DFT results

## orthorhombic perovskite NGO
B3LYP results
Debye temperature θ<sub>D</sub>: 490 K
experimental value: Debye temperature 514.2 K (77 K, from elastic constants, ultrasonic elastic constants)

## zinc-blende CuCl in F-43m
DFT-r2SCAN results
volume: 19.2 A^3/atom
experimental value: volume 19.90 Å³/atom (diffraction)

## AlTa<sub>2</sub>C MAX phase
vdW-DF2 results
volume: 15.1 A^3/atom

## terbium orthophosphate in I4<sub>1</sub>/amd, No. 141
r2SCAN, under hydrostatic pressure results
compression modulus: 150 GPa

## LiGdF4 in I41/a
B3LYP results
elastic stiffness c33: 151 GPa
elastic stiffness c44: 38.3 GPa
elastic stiffness c66: 28.5 GPa

## cubic niobium mononitride
DFT-PBEsol results
elastic stiffness c33: 741 GPa
elastic stiffness c44: 79.5 GPa
elastic stiffness c66: 79.5 GPa
experimental value: C44 117 GPa (295 K, neutron scattering)

## phenacite-type zinc germanate
B3LYP results
cell length a: 14.407 Å
cell length c: 9.629 Å
experimental value: a = 14.19, c = 9.46 Å (R-3)

## Rh<sub>3</sub>Nb in Pm-3m, No. 221
DFT-r2SCAN results
G (polycrystalline average): 158 GPa
effective isotropic Young modulus Y: 398 GPa
elastic stiffness c11: 431 GPa
elastic stiffness c12: 194 GPa
elastic stiffness c13: 194 GPa
elastic stiffness c33: 431 GPa

## copper iron selenide in P-42m, No. 111
r2SCAN0 results
m<sub>spin</sub>(Fe): 3.79 μ_B

## A15-type V<sub>3</sub>Ge
revTPSS results
theoretical bandgap energy: 0.00 eV
experimental value: band gap 0 eV (a metal, no gap)

## bowieite (rhodium sesquisulfide)
B3LYP results
volume: 16.4 A^3/atom
experimental value: volume 15.54 Å³/atom (diffraction)

## Mg2GeSe4 in Pnma
revPBE+D3 results
E<sub>form</sub>: -0.85 eV atom⁻¹

## B1 titanium monocarbide
DFT-PBEsol results
E<sub>form</sub>: -0.91 eV atom⁻¹
experimental value: formation enthalpy -184.6 kJ/mol (NaCl type, 293 K)

## Be3Mn4Si3O12S in P-43n
DFT-r2SCAN results
m<sub>spin</sub>(Mn): 4.05 μ_B

## samaria in C2/m, No. 12
B3LYP results
remark: 4f levels left out
theoretical bandgap energy: 5.58 eV
experimental value: Sm2O3 (B-form, C2/m): optical gap 5.04 eV (film, 298 K, UV absorption edge)

## diamond (carbon)
rev-vdW-DF2 results
elastic stiffness c33: 1054 GPa
elastic stiffness c44: 562 GPa
elastic stiffness c66: 562 GPa
experimental value: C44 574 GPa (diamond, single crystal, 300 K, inelastic X-ray scattering)

## mullite-type Mn<sub>2</sub>BiO<sub>5</sub>
revPBE results
E<sub>form</sub>: -1.46 eV atom⁻¹

## Li<sub>2</sub>MoO<sub>6</sub>Te in P2<sub>1</sub>/c, No. 14
MS2 results
cell length a: 5.351 Å
b-axis length: 13.024 Å
cell length c: 8.425 Å
lattice angle β: 124.70 °

## calcite calcium carbonate in R-3c, No. 167
HSEsol results
theoretical direct gap E<sub>g</sub>^dir: 7.34 eV

## 2H-WSe2 in P63/mmc
AM05 results
remark: it relaxed far from the starting structure
theoretical direct gap E<sub>g</sub>^dir: 1.70 eV
experimental value: smallest direct gap 1.69 eV (as the energy of the A exciton, extrapolated to 0 K, by reflectance contrast spectroscopy, on a flake 20 nm thick)

## Nd2Zr2O7 in Fd-3m
RPBE results
highest vibrational frequency at Γ including longitudinal-transverse optical splitting: 711 cm⁻¹

## Hg<sub>3</sub>AsS<sub>4</sub>Br in P6<sub>3</sub>mc, No. 186, r2SCAN-optimized structure
G0W0 from r2SCAN, plus r2SCAN's shift by spin-orbit coupling results
theoretical direct gap E<sub>g</sub>^dir: 2.88 eV

## Ba<sub>4</sub>NaSb<sub>3</sub>O<sub>12</sub> in Im-3m, No. 229
DFT-PBE results
remark: of the electrons alone, at long wavelengths
RI: 2.10
double refraction: 0.000

## Fe3Al2Si3O12 in Ia-3d
DFT-PBE results
m<sub>spin</sub>(Fe): 3.47 μ_B

## Bi2ZnB2O7 in Pba2
DFT-r2SCAN results
E<sub>form</sub>: -1.93 eV atom⁻¹

## ScGdS<sub>3</sub> in Pnma, No. 62
DFT-r2SCAN results
m<sub>spin</sub>(Gd): 6.97 μ_B

## alpha-lithium orthoborate
DFT (LDA) results
cell length a: 3.161 Å
b-axis length: 9.034 Å
cell length c: 8.150 Å
lattice angle β: 100.60 °

## Rh<sub>2</sub>Si in Pnma, No. 62
vdW-DF-cx results
net spin moment: 0.00 μB/atom

## anti-CdI2-type tantalum hemicarbide
optB86b-vdW results
volume: 13.8 A^3/atom
experimental value: volume 13.77 Å³/atom (293 K, diffraction)

## FeCr2O4 in Fd-3m
DFT-PBE results
E<sub>form</sub>: -1.70 eV atom⁻¹
experimental value: formation enthalpy -1444.7 kJ/mol (chromite, 298 K)

## elemental silver
PBE+D3 results
elastic stiffness c33: 136 GPa
elastic stiffness c44: 53.7 GPa
elastic stiffness c66: 53.7 GPa
experimental value: C44 46.1 GPa (single crystal)

## half-Heusler ZrNiSn in F-43m
r2SCAN+D3 results
cell length a: 6.085 Å
experimental value: a = 6.11 Å (half-Heusler, MgAgAs type)